{"compound": "SrHF", "space_group": "P4/nmm", "system": "Br substituting for F, 1 in 8", "method": "B3LYP", "theoretical largest Eg near the Fermi energy [eV]": 4.378, "theoretical energy gap between occupied and unoccupied states [eV]": 4.378}
{"compound": "Zn₃S₂Se", "space_group": "P4̄m2", "system": "Bi-on-Se substitution (Bi_Se), 1 in 8", "method": "r2SCAN+D3(BJ)", "remark": "doubtful", "theoretical largest Eg near the Fermi energy [eV]": 0.828}
{"compound": "AlB₂N₃", "space_group": "P6₃mc", "method": "HSEsol", "theoretical largest Eg near the Fermi energy [eV]": 5.043, "theoretical energy gap between occupied and unoccupied states [eV]": 5.043}
{"compound": "Al₄Ga₂As₃Sb₃", "space_group": "Pm", "system": "neutral Al-site vacancy (V_Al) (site 3 of 4), 24-atom cell", "method": "HSE06", "theoretical largest Eg near the Fermi energy [eV]": 0.540, "theoretical energy gap between occupied and unoccupied states [eV]": 0.000}
{"compound": "Ag2GeS3", "space_group": "Cmc21", "system": "In substituting for Ge, 1 in 6", "method": "HSE06", "theoretical largest Eg near the Fermi energy [eV]": 1.540, "theoretical energy gap between occupied and unoccupied states [eV]": 0.000, "experiment": "undoped Ag2GeS3 (Cmc21): band gap 1.98 eV (optical absorption edge)"}
{"compound": "ordered In₀.₂Al₀.₈P₀.₂As₀.₈", "space_group": "Imm2", "system": "Si-on-Al substitution (Si_Al) (site 2 of 4), 1 in 20", "method": "r²SCAN", "theoretical largest Eg near the Fermi energy [eV]": 1.563, "theoretical energy gap between occupied and unoccupied states [eV]": 0.000}
{"compound": "V₃Ba₂O₉", "space_group": "P2₁", "method": "SOGGA11-X", "theoretical largest Eg near the Fermi energy [eV]": 5.775, "theoretical energy gap between occupied and unoccupied states [eV]": 5.775, "maximum site-projected spin moment [Bohr magnetons]": 1.014}
{"compound": "VAg₃Te₄", "space_group": "P4̄3m", "method": "r2SCAN+D3(BJ)", "theoretical largest Eg near the Fermi energy [eV]": 0.665, "theoretical energy gap between occupied and unoccupied states [eV]": 0.665}